Computed values

Calculations on NiCuAl2 [P4/mmm] with GGA-PBE yield an E_f of -0.4 eV/atom.
With GGA-PBE, we obtain for LiNbO3-type manganese(II) titanate (+3% biaxial strain in the (0001) plane, other dimensions held) (remark: doubtful) an effective mass of electrons of 2.70 m_e.
With GGA-PBEsol, we obtain for fct iron platinum a DOS near E_F (about ±0.2 eV) of 0.637 states/eV per atom, a mean Fermi velocity ⟨v_F⟩ of 5.112 10⁵ m/s, a degree of spin polarisation around E_F of -36.18 %, a largest atomic spin magnetic moment of 2.819 μ_B and a total energy with respect to the CsCl structure type of -196.4 meV/atom. Experiment gives it an ordered moment of 2.8 μB (for Fe, by neutron diffraction, on a bulk sample).
Calculations on cubic strontium titanium oxide with GW (G0W0@PBE) yield a computed band gap E_g of 3.4 eV. As measured, SrTiO3 (Pm-3m) has a band gap of 3.2 eV (powder, photoelectrochemical photocurrent spectrum).
With GGA-PBEsol, we obtain for KB12Si [P4/mmm] a theoretical density of 2.278 g/cm³, a mean nearest-neighbour distance of 1.855 Å, a unit-cell edge length a of 4.157 Å, a c lattice constant of 8.307 Å and an average distance from the K site to its 24 nearest neighbors of 3.069 Å.
With PBE+D3(BJ), we obtain for Nb1 S1 Se1 [P63mc] (on the lattice of MoSSe) a mean nearest-neighbour distance of 2.477 Å and an average distance from the Nb site to its 6 nearest neighbors of 2.501 Å.
With GGA-PBEsol, we obtain for Nb1 Ti3 [Imm2] a DOS near E_F (about ±0.2 eV) of 1.302 states/eV per atom and a mean Fermi velocity ⟨v_F⟩ of 2.605 10⁵ m/s.
With r²SCAN, we obtain for Hf1 N3 Ti1 Zr1 [P3m1] (-1.2% biaxial strain in the (0001) plane) a DOS near E_F (about ±0.2 eV) of 0.336 states/eV per atom, an E_strain of 4.867 meV/atom and an average in-plane stress (tensile positive) of -5.803 GPa.